1. tetragonal AuAg₉InSn [P4mm], neutral Au antisite on the Ag site (next to 8 Ag, 2 Au and 2 Sn), 24-atom simulation cell, with respect to the elemental phases: PET-OMat-S (machine-learned potential) E_form -0.1 eV
2. α-cristobalite silica (001) surface [P4₁2₁2], 6.9-Å-thick slab: PBE valence band maximum below the vacuum level 7.9 eV [experimental value: SiO2 (amorphous): ionisation energy 9.4 eV]
3. alpha-titanium trichloride [R3̄], sheet, 2-layer: PBE+D3(BJ) DOS near EF (about ±0.2 eV) 0.675 states/eV per atom, near-EF spin polarization 99.99 %, largest atomic spin magnetic moment 0.759 μ_B
4. Zr3ScB2C4 [Amm2]: LAK DOS near EF (about ±0.4 eV) 0.249 states/eV per atom
5. orthorhombic CoNi₂Si₆ (100) surface [Immm], 5.7-Å-thick slab: r2SCAN+rVV10 surface energy per unit area 1.9 J/m2
6. tetragonal Al₃P₂Sb [I4̄m2]: PBE0 calculated band gap 2.3 eV
7. trigonal ScInGa₂O₆ (101̄0) surface [P3̄m1], 5.7-Å-thick slab: PBEsol surface energy per unit area 0.9 J/m2
8. PbSiGe2 [R3m]: revPBE DOS near EF (about ±0.4 eV) 0.137 states/eV per atom
9. hexagonal InCu₂Sb [P6̄m2]: PBE lowest q = 0 optical phonon frequency ν_opt (minus sign if imaginary) 101.0 cm-1
10. C49-titanium disilicide: PBE DOS near EF (about ±0.4 eV) 0.281 states/eV per atom
11. monoclinic Cd₂HgS₂Se (010) surface [Cm], 8.3-Å-thick slab: PET-MAD-S 1.6 (machine-learned potential) surface energy per unit area 0.3 J/m2
12. thortveitite-type Mg2As2O7 [C2/m], (110) surface, 10.3 Å film: HSE06@PBE (remark: doubtful: differences from other cells or methods may come from unequal k-meshes, smearings or other settings) calculated band gap 5.1 eV
13. monoclinic InGa₃P₄ (010) surface [Cm], 7.8-Å-thick slab: PBEsol calculated Eg (direct) 1.617 eV
14. PbSnS2 [Amm2], (010) surface, 10.3 Å film: rev-vdW-DF2 (remark: doubtful: it includes the strain energy of another functional's geometry) surface energy per unit area 0.5 J/m2
15. 1T-cobalt ditelluride, sheet, 3-layer: LDA calculated band gap 0.0 eV [experimental value: bulk CoTe2 (Pnnm): band gap 0 eV (a metal, no gap)]
16. GaAs [I-4m2], neutral F interstitial, under +1% of biaxial strain in the (001) plane, 32-atom cell, As-rich: PBE (remark: doubtful) E_form -1.0 eV
17. Ga2BP3 [Cc]: r²SCAN (remark: doubtful: it includes the strain energy of another functional's geometry) E_form -0.4 eV atom⁻¹
18. orthorhombic Co₂Cu₃ (001) surface [Immm], 18.9-Å-thick slab: PBEsol DOS near EF (about ±0.2 eV) 0.957 states/eV per atom, near-EF spin polarization -65.03 %, largest atomic spin magnetic moment 1.744 μ_B
19. AlAs, (10-10) film, about 14 Å thick, with P for the outermost As: LAK E_vac − E_CBM 3.6 eV
20. monoclinic GeSi₃O₈ [C2], neutral interstitial Li atom, 24-atom simulation cell: PBEsol largest displacement of a host atom 0.220 Å
21. rhombohedral AlBAsSb (112̄0) surface [R3m], 5.8-Å-thick slab: WC valence band maximum below the vacuum level 4.1 eV
22. orthorhombic TiPtGe₂ (010) surface [Pmc2₁], 12.9-Å-thick slab: PBE DOS near EF (about ±0.2 eV) 0.765 states/eV per atom
23. monoclinic InGa₂Al₃P₆ [Cm]: PET-OMat-S+D3(BJ) (machine-learned potential) atomic volume 21 Å³/atom
24. trigonal RuIr (101̄0) surface [P3̄m1], 4.7-Å-thick slab: PBEsol surface energy per unit area 3.0 J/m2